Simulation summary

Within PBE, Cs2ZrPAs (010) (space group Immm) (8.0 Å film) is found to have a mean NN distance of 2.961 Å, a separation of the film's two opposite outermost atomic planes of 6.079 Å and a minimum atomic pair distance r_min of 2.524 Å. Within PBEsol, K4Br3Cl (space group Im-3m) is found to have a static εr of 10.2. Within PET-OMAD-S+D3(BJ) (machine-learned potential), Y2Al5InN8 (space group R-3m) is found to have a G_Hill of 145.3 GPa, a Young's modulus (Voigt–Reuss–Hill average) of 355.2 GPa, an elastic tensor component C11 of 436.0 GPa, an elastic tensor component C12 of 162.9 GPa, an elastic tensor component C13 of 50.78 GPa and an elastic tensor component C33 of 518.3 GPa. A freestanding sheet of zirconium triselenide (space group P21/m) (2 layers) was studied in optB88-vdW (remark: doubtful), where its density of states N(E) averaged over approximately EF ± 0.2 eV equals 0.088 states/eV per atom. Within PBE, MgCd2ZnTe4 (space group I-4) is found to have a formation enthalpy of -0.56 eV/atom. Within PBEsol, PdNi4 (100) (space group C2/m) (10.8 Å film) is found to have a total magnetic moment per atom of 0.61 Bohr magnetons per atom. Within PW91, Pb3S2Se (space group P-3m1) (remark: doubtful) is found to have an effective mass of electrons of 0.14 m0. Within PBE, a neutral O interstitial in Na3Ag3O2I2 (space group P-4m2) (30-atom cell, from the pure elements) (remark: doubtful: it includes the strain energy of another functional's geometry) is found to have an energy of formation of 0.73 eV. Within PBE, the (111) surface of vacancy-ordered double perovskite Cs2MoCl6 (space group Fm-3m) (18.4 Å film) is found to have a γ_surf of 0.06 J/m2. Ag2AlGaO4 (space group P2/m) was studied in HSEsol, where its calculated energy band gap equals 2.43 eV. Within LDA, MgZn3O4 (010) (space group Cm) (6.5 Å film) is found to have an electron affinity χ of 4.25 eV. Within HSE03, Zn5S2Se2Te (100) (space group Imm2) (8.0 Å film) is found to have a calculated smallest direct gap of 2.305 eV. Within PBE, cubic cesium antimonide is found to have a volume per atom of 51.1 Å³ per atom. The (10-10) surface of Ti (space group P6/mmm) (14.5 Å film) was studied in rev-vdW-DF2, where its electron work function equals 3.58 eV. Measurements on Ti (P63/mmc) find a work function of 4.33 eV (approximate). Within PBEsol, a (111) slab of diamond (carbon) (10.3 Å film, hydrogen-capped) is found to have an electron affinity χ of 0.78 eV. A neutral Ta vacancy (VTa) in TiTaAl6 (space group P4/mmm) (32-atom cell) was studied in r2SCAN, where its density of states N(E) averaged over approximately EF ± 0.4 eV equals 0.293 states/eV per atom. Within PBEsol, MgCdSn2O6 (space group R3) is found to have a calculated maximum gap around the Fermi energy of 1.701 eV and a calculated HOMO-LUMO energy gap ΔEHL of 1.701 eV. Within LDA, a neutral Si-on-Ir antisite (SiIr) in ThCr2Si2-type YIr2Si2 (25-atom cell, from the pure elements) is found to have an energy of formation of 2.37 eV. Within r2SCAN, In2AlNSb2 (100) (space group I-4m2) (6.2 Å film) is found to have an electron work function of 4.64 eV. Within PBEsol+U, copper aluminum oxide (100) (space group Pna21) (7.8 Å film) is found to have an IP of 5.69 eV. Within r2SCAN, MgCd3O4 (space group Pm-3m) is found to have a volume per atom of 12.5 Å³ per atom. zinc-blende gallium bismuthide (110) (9.0 Å film) was studied in r2SCAN, where its IP equals 4.15 eV. Ti3Ni3Cd2Si (space group Amm2) was studied in PBEsol, where its calculated energy band gap equals 0.00 eV. Within PBE, a Ge substitutional on In (GeIn) in Ag6InSn (space group Pmm2) (1 in 4) is found to have a density of states N(E) averaged over approximately EF ± 0.4 eV of 0.308 states/eV per atom. Within PBE, the (100) surface of LuNi2B2C (space group I4/mmm) (5.2 Å film) is found to have an electron work function of 4.22 eV. Within r2SCAN, P substituting for S in RbLaS2 (space group R-3m) (1 in 14) (remark: doubtful) is found to have a maximum local spin moment of 0.547 Bohr magnetons. Within PBEsol, TiW (010) (space group Cmmm) (6.8 Å film) is found to have a mean NN distance of 2.674 Å, a separation of the film's two opposite outermost atomic planes of 4.549 Å and a minimum atomic pair distance r_min of 2.634 Å. The (100) surface of CaSn (space group Cmcm) (7.2 Å film) was studied in PBE, where its calculated energy band gap equals 0.00 eV. A Bi substitutional on Sb (BiSb) in BaPtSb (space group P-6m2) (1 in 8) was studied in revPBE (remark: doubtful), where its density of states N(E) averaged over approximately EF ± 0.4 eV equals 0.549 states/eV per atom. Within PBE, RbFe2Bi2 (101) (space group I4/mmm) (10.5 Å film) is found to have a density of states N(E) averaged over approximately EF ± 0.2 eV of 0.564 states/eV per atom, a spin polarisation near the Fermi level of -11.82 % and a maximum local spin moment of 2.655 Bohr magnetons. Within PBE, the (001) surface of IrTe2 (space group Pa-3) (9.8 Å film) is found to have a mean NN distance of 2.634 Å, a separation of the film's two opposite outermost atomic planes of 8.283 Å and a minimum atomic pair distance r_min of 2.588 Å. Within optB88-vdW, a freestanding sheet of bismuth telluride (space group R-3m) (1 layer) is found to have a calculated energy band gap of 1.07 eV. In the lab, Bi2Te3 (R-3m) shows a band gap of 0.5 eV (film, 1 layer, In situ ARPES).